{"formula": "hexagonal ordered MnSe₀.₅Te₀.₅", "sg": "P-6m2", "xc": "revPBE", "remark": "doubtful: the gap is so narrow that the bands may be crossed or inverted", "calculated smallest direct gap [eV]": 0.550, "observed": "MnSe0.5Te0.5 (alloy, P63mc): band gap = 2.7 eV (film, UV-visible optical transmission)"}
{"formula": "Ag2InAlSe4", "sg": "C2", "xc": "PBE0", "calculated band gap [eV]": 2.24}
{"formula": "tetragonal ordered Hf₀.₅Zr₀.₅S₂", "sg": "P-4m2", "xc": "GLLB-SC", "remark": "doubtful", "hole mass (harmonic mean over directions) [m_e]": 0.615}
{"formula": "B20 CoSi", "sg": "P213", "xc": "PBEsol", "bulk modulus [GPa]": 242, "observed": "bulk modulus = 207 GPa"}
{"formula": "cubic NbTi₃", "sg": "Pm-3m", "xc": "PBE", "lattice constant a [Å]": 4.129, "density [g/cm³]": 5.578, "mean distance to the nearest neighbour [Å]": 2.920, "shortest distance from Nb to another atom [Å]": 2.920}
{"formula": "hexagonal ordered Si₀.₅Ge₀.₅", "sg": "P6₃/mmc", "xc": "PBEsol", "bulk modulus [GPa]": 83}
{"formula": "Ge2BiSbTe5", "sg": "P1", "case": "P1 order with 33% unlike pairs", "xc": "LDA", "remark": "doubtful: it includes the strain energy of another functional's geometry", "energy relative to the Cm order [meV/atom]": -2.583}
{"formula": "orthorhombic Sn₂PbSrO₆", "sg": "Amm2", "case": "under uniaxial strain of -1.5% in the [010] direction", "xc": "PBE", "remark": "doubtful", "hole mass (harmonic mean over directions) [m_e]": 1.078}